Calculated properties

PET-OMat-S (machine-learned potential) run on AuTe₂I [Pmma, orthorhombic], -2.4% biaxial strain in the (001) plane finished: volume = 31 Å³/atom; vs measured: unstrained AuTe2I (Pmma): volume 30.24 Å³/atom (diffraction)
PET-OMat-S (machine-learned potential) run on ilmenite cadmium titanate finished: volume = 12 Å³/atom; vs measured: volume 11.85 Å³/atom (diffraction)
Stillinger-Weber (force field) run on ordered Cd₀.₂₅Hg₀.₂₅Zn₀.₅S [P3m1, trigonal], +1% biaxial strain in the (0001) plane finished: volume = 22 Å³/atom
MACE-MPA-0 (machine-learned potential) run on ordered W₀.₅Mo₀.₅Al₅ [P312, trigonal] finished: volume = 15 Å³/atom
PET-OMat-S+D3(BJ) (machine-learned potential) run on epsilon-FeSi [P213] finished: volume = 11 Å³/atom
PET-OMat-S+D3(BJ) (machine-learned potential) run on ordered InP₀.₇₅As₀.₂₅ [Amm2, orthorhombic] finished: volume = 26 Å³/atom
PET-OMAD-S (machine-learned potential) run on Ti₃Mo₃C₄Si₂ [P3m1, trigonal], -0.8% biaxial strain in the (0001) plane finished: volume = 12 Å³/atom
PBEsol run on β-Y2Si2O7 [C2/m], +0.5% uniaxial strain along [010] finished: volume = 13 Å³/atom; vs measured: unstrained Y2Si2O7 (C2/m): volume 12.92 Å³/atom (280 K, diffraction)
r2SCAN run on AsB₃O₆ [C2, monoclinic] finished: volume = 11 Å³/atom
revPBE run on TiMoCo₂ [Fm3̄m, cubic] finished: volume = 14 Å³/atom
PBEsol run on TiHfO4 [F-43m] finished: volume = 27 Å³/atom
r2SCAN run on Pb₃Sn₂ZnS₆ [P4mm, tetragonal] finished: volume = 25 Å³/atom